{"compound": "tetragonal barium titanium oxide", "method": "DFT-r2SCAN", "mean atomic volume [Å³ per atom]": 13, "experiment": "volume = 12.81 Å³/atom (298 K, diffraction)"}
{"compound": "tetragonal Na₂Hg₃PbBi₄", "space_group": "P4/mmm", "method": "r2SCAN+rVV10, for the best-conducting or the mean polarisation", "energy of the first plasmon for the polarisation of highest conductivity or averaged over polarisations [eV]": 11.09}
{"compound": "orthorhombic Na₂RhH₃", "space_group": "Immm", "method": "DFT-r2SCAN", "formation enthalpy [eV per atom]": -0.3}
{"compound": "PbLa2Se4", "space_group": "I-42d", "method": "r2SCAN+rVV10", "mean atomic volume [Å³ per atom]": 27}